* In₂GaP₃ (space group P3m1): DFT (PBE) computed smallest direct gap 0.616 eV
* ordered HgSe₀.₅Te₀.₅ (space group R3̄m): vdW-DF average DOS within approximately ±0.2 eV of the Fermi level 0.627 states/eV per atom, mean carrier speed at the Fermi energy 4.652 10⁵ m/s
* PdPtSbBi (space group P3m1): DFT (PBEsol) lattice parameter a 4.216 angstrom, c-axis length 5.556 angstrom, crystal density 12.27 g cm⁻³, mean distance to the closest neighbouring atom 2.752 angstrom
* Cd₃ZnS₃Se (space group R3m), (101̄0)-plane biaxial strain: +2.4%: hybrid DFT (HSE06) computed smallest direct gap 1.966 eV
* Pt₄PdNi₃Si₈ (space group Pm), (001) plane strained biaxially by -2.4%, remaining dimensions unchanged: MACE-MPA-0 (machine-learned potential) E(ε) − E(0) 20.34 meV per atom, mean biaxial stress (tension positive) -10.41 GPa
* hexagonal close-packed strontium: RPBE atomic volume 59.0 Å^3/atom; vs expt.: Sr (Fm-3m): volume 56.32 Å³/atom (diffraction)
* Ga₂AlN₃ (space group P3m1), -3% [112̄0] uniaxial strain, lateral dimensions fixed: DFT (PBEsol) computed energy band gap 2.35 eV; vs expt.: Ga2AlN3 (alloy, P63mc): band gap 4.09 eV (film, photoluminescence peak)
* ordered Co₂Ge₀.₅Sn₀.₅ (space group P6̄m2): DFT (r2SCAN) (remark: doubtful: it includes the strain energy of another functional's geometry) ΔE_f 0.24 eV atom⁻¹
* GaAl₂B₂N₅ (space group R3m), R3m ordering, 12% unlike pairs: DFT (PBEsol) ΔE relative to the R3m ordered structure (25% unlike pairs) -4.913 meV per atom
* HfVCN (space group R3m): DFT-LDA average DOS within approximately ±0.2 eV of the Fermi level 0.429 states/eV per atom, mean carrier speed at the Fermi energy 4.156 10⁵ m/s
* cobalt (space group Fm3̄m): revPBE elastic stiffness constant C12 154.4 GPa, elastic stiffness constant C44 127.2 GPa, maximum spin magnetic moment on a single atom 1.703 μB, polycrystalline Poisson's ratio ν (Hill average) 0.300, longitudinal wave speed c_L in a polycrystal 5.862 km s⁻¹, transverse wave speed c_T in a polycrystalline solid 3.134 km s⁻¹; vs expt.: C12 160 GPa (298 K), C44 92 GPa (298 K), Poisson's ratio 0.337 (β (fcc), 298 K); Co (P63/mmc): transverse speed of sound 3000 m/s, or 3 km/s; Co (cubic close-packed (fcc), nanocrystalline, Fm-3m): ordered moment 1.8 μB (film, 21.6 nm, for Co, 300 K, SQUID magnetometry); Co (hcp, P63/mmc): longitudinal speed of sound 5730 m/s (293 K)
* GeSc2S2Te2 (space group I-4m2): DFT-LDA electron effective mass m* 0.47 m_e
* BiCoO₂S (space group Pmm2), pressurized to 1.5 GPa: rev-vdW-DF2 atomic volume 14.6 Å^3/atom
* Pb2TiSnO6 (space group Pmm2): DFT (PBEsol) computed energy band gap 1.83 eV
* zinc-blende Si₀.₅Ge₀.₅, (110) plane strained biaxially by +2.4%, remaining dimensions unchanged: PBE+rVV10L lowest zone-centre optic mode frequency (negative when imaginary) 377.5 cm-1
* Li₂La₂Si₃O₁₀ (space group I4/mmm): MACE-MPA-0 (machine-learned potential) lowest zone-centre optic mode frequency (negative when imaginary) -217.5 cm-1